First-principles data

| Formula | Symmetry | System | Theory | Result | expt. |
|---|---|---|---|---|---|
| Mo3Be | Cmcm | - | r2SCAN meta-GGA | calculated band gap 0.00 eV | - |
| 3C-BaRuO3 | - | - | r2SCAN meta-GGA | maximum atomic magnetic moment μ_max 1.20 Bohr magnetons; saturation magnetisation μ_0M_s 0.39 T; magnitude of the spin polarization at the Fermi level 60 %; energetic preference for ferromagnetism over the lowest-lying alternative ordering 82 meV per magnetic atom | saturation moment per atom 0.16 μB (3C cubic perovskite) |
| KMnO4 | Pnma | temperature: 800 | PET-MAD, by heating in classical dynamics | first structural phase transition temperature (change in average-structure symmetry, MD with a universal MLIP) 150 K | - |
| LiSrBiS | P4/nmm | NSP calculation | r2SCAN meta-GGA | atomic volume 25.2 Å³/atom | - |